Simulation summary

MACE-MPA-0 (machine-learned potential) predicts that hexagonal La$_{2}$O$_{2}$S has an atomic volume of 19.9 Å³ per atom. In the lab, it shows a volume of 19.70 Å³/atom (diffraction).